Computed values

YHfC₄ (Pmmm, #47)
functional: GGA-PBEsol
E_form: 0.19 eV atom⁻¹

W₂Ga₅ (P4/mbm, #127), (100)-oriented surface, 13.6-Å-thick slab
functional: GGA-PBEsol
γ_surf: 1.75 J/m^2

ordered Sn₀.₃₇₅Si₀.₆₂₅ (Pm, #6)
functional: GW (G0W0@PBE)
theoretical band gap: 0.60 eV

In2GaSb3 (Imm2), (010) surface, 6.8 Å film
functional: HSE03
VBM depth below vacuum: 4.76 eV

TaSiC₂ (P6₃mc, #186)
functional: GGA-PBE
V/N: 12.4 Å³/atom

lacunar spinel GaNb₄Se₈, (001)-oriented surface, 10.4-Å-thick slab
functional: LDA
theoretical band gap: 0.00 eV
experiment: bulk GaNb4Se8 (cubic lacunar spinel (high-temperature phase), F-43m): band gap = 0.12 eV (single crystal, four-probe dc resistivity)

Sr₂HfZrO₆ (I4/m, #87)
functional: GGA-PBE
volumetric mass density: 6.391 g/cc
mean NN distance: 2.197 Å
lattice constant a: 5.797 Å
lattice constant c: 8.364 Å
average distance between Zr and its 6 nearest neighbours: 2.105 Å
average distance between Hf and its 6 nearest neighbours: 2.086 Å

S phase (MgCuAl₂), neutral hydrogen in an interstitial position (Hᵢ), simulation box of 32 atoms
functional: r²SCAN
mean density of states in a window of roughly ±0.4 eV centred on E_F: 0.240 states/eV per atom

GeSb₂Se₄ (R3m, #160), two-dimensional structure, 1 ML
functional: HSE
remark: doubtful
VBM depth below vacuum: 5.94 eV

Y₂InGaAl₂N₆ (P1, #1)
functional: LDA
remark: doubtful: it includes the strain energy of another functional's geometry
mixing enthalpy with respect to Cm YGaAlN₃ and Cm YInAlN₃: -1.442 meV atom⁻¹

ordered In₀.₅Ga₀.₅N (P3m1, #156)
functional: GGA-PBEsol
V/N: 13.4 Å³/atom

Cd₅S₂SeTe₂ (Cm, #8)
functional: r²SCAN
lattice constant a: 7.589 Å
b-axis lattice constant: 4.381 Å
lattice constant c: 18.12 Å

alpha-quartz SiO2 (P3221), (0001) surface, 9.1 Å film
functional: MACE-MPA-0 (machine-learned potential)
γ_surf: 2.20 J/m^2
experiment: SiO2 (quartz, P3121): mean surface energy = 0.78 J/m² (powder)

PdGa5 (I4/mcm), Ni substituting for Pd, 1 in 4
functional: SevenNet-l3i5 (machine-learned potential)
substitution energy E_sub: 0.53 eV

CuO (P4₂/mmc, #131), (101)-oriented surface, 10.3-Å-thick slab
functional: LDA
γ_surf: 0.96 J/m^2

Al₂CTe (R3m, #160), neutral aluminum-on-tellurium antisite (Al_Te), vs. pure elements, 64 atoms/cell
functional: r²SCAN
remark: doubtful: it includes the strain energy of another functional's geometry
formation energy E_f: 1.66 eV